Calculations on L12 FeNi3 (#221) with PBE yield a net magnetic moment of 1.20 μB/atom. When FeNi3 (Pm-3m) is measured, the saturation moment per atom is 1.183 μB (magnetic induction).
With BLYP, we obtain for KFe2S3 (#63) (remark: doubtful) a density of states within about 0.4 eV of the Fermi level of 0.602 states/eV per atom.